Calculated properties

formula; symmetry; system; theory; remark; computed bandgap energy [eV]; experiment
In2BiO2; #69; -; DFT (LDA); -; 0.00; -
Fe5As; #65; -; hybrid DFT (HSE06); -; 0.00; -
YAg2Al; Fm-3m; (110) surface, 11.9 Å film; LDA (VWN); -; 0.00; -
In3Te2SeS; P-1; -; DFT (r2SCAN); -; 0.00; -
CoCuSn4; #123; -; OFR2; -; 0.00; -
TiNi; #129; -; hybrid DFT (HSE06); -; 0.00; TiNi (phase not stated): band gap 0 eV (metallic, no gap)
Ni4AgAl5 (1 1 0) surface; #123; film 6.1 angstroms in thickness; HSE03; -; 0.00; -
MgZn2O3 (0 1 0) surface; #9; film 4.8 angstroms in thickness; HISS; -; 4.25; MgZn2O3 (alloy, P63mc): band gap 3.99 eV (film, optical transmission)
MgAsTe2Br; #12; -; DFT (PBEsol); -; 1.03; -
Pt2NiAl4 (10-10) surface; #166; film 4.8 angstroms in thickness; hybrid DFT (HSE06); -; 0.00; -
YC (0 1 0) surface; #12; film 7.0 angstroms in thickness; hybrid DFT (HSE06); -; 0.00; -
Ti6RhNi5; C2/m; (100) surface, 6.4 Å film; BEEF-vdW; -; 0.00; -
CaAu2Si2 (1 0 0) surface; #139; film 10.8 angstroms in thickness; hybrid DFT (HSE06); -; 0.00; -
VMoS3Se; Cm; -; SOGGA11; -; 0.00; -
TiCo2Al (1 0 0) surface; #44; film 9.2 angstroms in thickness; HISS; -; 0.00; -
Mg5Zn4; #139; -; hybrid DFT (HSE06); -; 0.00; -
Ga3FeN4; #215; -; hybrid DFT (HSE06); not the ground state; 2.45; -
CaIn3Bi2 (0 0 1) surface; #15; film 13.4 angstroms in thickness; hybrid DFT (HSE06); -; 0.00; -
Co2Ag2Cu3; #12; -; PBEsol+DMFT; -; 0.00; -
BaAg3Sb2 (1 1 0) surface; #12; film 8.8 angstroms in thickness; DFT (r2SCAN); -; 0.00; -
Ti8Ni2CuAg; I4/mmm; -; WC; -; 0.00; -
K2PdS2 (1 0 0) surface; #55; film 6.8 angstroms in thickness; hybrid DFT (HSE06); -; 2.15; -
PtPd5; #187; -; hybrid DFT (HSE06); -; 0.00; -
Sr2CaAu; #62; -; hybrid DFT (HSE06); -; 0.00; -
AgCd2BSe4; #82; -; r2SCANh; -; 1.49; -
Mn3Ga2Al (1 0 0) surface; #65; film 7.6 angstroms in thickness; HISS; -; 0.00; -
ordered Ag2FeSnSe3.5S0.5; #6; -; hybrid DFT (HSE06); not the ground state; 0.58; -
ScAsO4; #63; -; DD-RSH-CAM; -; 6.99; -
CaPtAuAl2 (1 0 0) surface; #129; film 6.4 angstroms in thickness; HISS+SOC; -; 0.00; -
MgY2; Cmcm; (001) surface, 5.4 Å film; SG4; -; 0.00; -
BaPt2Ga2; P4/nmm; (100) surface, 8.9 Å film; DFT (LDA); -; 0.00; -
Fe2Hf3Si4 (0 1 0) surface; #12; film 7.8 angstroms in thickness; HSEsol; -; 0.00; -